- NiZnTe (space group F-43m): HSE06 hybrid DFT lowest optical-branch frequency at the BZ center (negative for an imaginary mode) 132.1 cm-1
- GaAl3N3As (space group Pm), +1.6% strain along the [100] axis, no transverse cell relaxation: DFT-LDA calculated bandgap 0.00 eV
- BP (space group P42/mnm): DFT-LDA lowest optical-branch frequency at the BZ center (negative for an imaginary mode) 88.08 cm-1
- LaRh2Si2N (space group I4/mmm): HISS DOS near EF (about ±0.2 eV) 0.234 states/eV per atom, G_Hill 90.26 GPa, VRH-averaged elastic modulus E 234.1 GPa, C11 273.1 GPa, C12 148.2 GPa, C13 128.8 GPa
- PbCl2F (space group I4/mmm): HSE06 hybrid DFT volume per atom 32.6 A^3/atom
- Nb5Ni (space group Cmmm), at 10 GPa: DFT (PBEsol) lowest optical-branch frequency at the BZ center (negative for an imaginary mode) 114.2 cm-1
- Y4InAl (space group P-6m2): DFT-LDA DOS near EF (about ±0.2 eV) 1.379 states/eV per atom
- Ti2SiO6 (space group C2): rigid-ion Morse (force field) volume per atom 16.6 A^3/atom
- Hg2Zn3S2Te3 (space group R3m): Stillinger-Weber (force field) G_Hill 22.93 GPa, VRH-averaged elastic modulus E 61.63 GPa, C11 101.0 GPa, C12 53.16 GPa, C13 46.20 GPa, C33 99.53 GPa
- Ag2ZnGeS3Te (space group Cm): r2SCAN+rVV10 (remark: doubtful: it includes the strain energy of another functional's geometry) ΔEf -0.39 eV/atom
- SnHfSi2O8 (space group Cmmm): DFT-LDA electron effective mass m* 0.43 mₑ
- Pb2ZnSnTe4 (space group P4mm): DFT (PBEsol) ΔEf -0.24 eV/atom
- TaRuAl (space group I4mm), in the unit cell of MoRuAl: r2SCAN meta-GGA DOS near EF (about ±0.2 eV) 0.585 states/eV per atom, Fermi-surface average of vF 3.196 10⁵ m/s, directionally averaged bare plasma frequency 3.728 eV, intraband plasma energy for polarisation parallel to the basal plane 3.583 eV, unscreened plasma frequency along c 4.004 eV, direction-averaged ρλ 12.57 10⁻¹⁶ Ω m²
- SnSi3 (space group Imm2), +1.6% uniaxial strain along [001]: CHGNet 0.3.0 (machine-learned potential) volume per atom 23.9 A^3/atom
- Fr2AgBiBr6 (space group Fm-3m): r2SCAN+D3(BJ)-ATM mean clamped-ion dielectric constant 4.607, isotropically averaged refractive index n(λ → ∞) 2.147, birefringence Δn (ne − no) 0.000
- YP5 (space group P21/m), ε_[010] = -1.6%, uniaxial: HSE06 hybrid DFT calculated bandgap 0.69 eV
- Sr2MnZnO2Te2 (space group Cm): r2SCANh volume per atom 23.8 A^3/atom
- LiBrF4 (space group I-4): DFT (PBEsol) ΔEf -1.68 eV/atom
- LaAgAlSi2 (space group I4mm): r2SCAN+D3(BJ)-ATM ΔEf -0.37 eV/atom
- Co2Fe (space group C2/c), ε_[010] = -1.2%, uniaxial: DFT (PBEsol) net spin moment 1.86 μB per atom
- MgCd2ZnS2O2 (space group Pm): PBE0-1/3 incompressibility 88 GPa
- Mg3ZnO4 (space group P3m1), (0001) biaxial strain, ε = +1.5%: r2SCAN meta-GGA Tr(κL)/3 at room temperature 38.68 W/(m K), basal-plane (⊥ c) lattice thermal conductivity at room temperature 47.95 W/(m K), lattice thermal conductivity κL along c at room temperature 20.13 W/(m K), average κL at room temperature (isotopically pure) 41.76 W/(m K)
- chalcopyrite CuTlSe2: DFT (PBEsol) volume per atom 25.2 A^3/atom; vs experiment: volume = 24.81 Å³/atom (diffraction)
- GeP (space group P-3m1): r2SCAN+rVV10 lowest optical-branch frequency at the BZ center (negative for an imaginary mode) 74.21 cm-1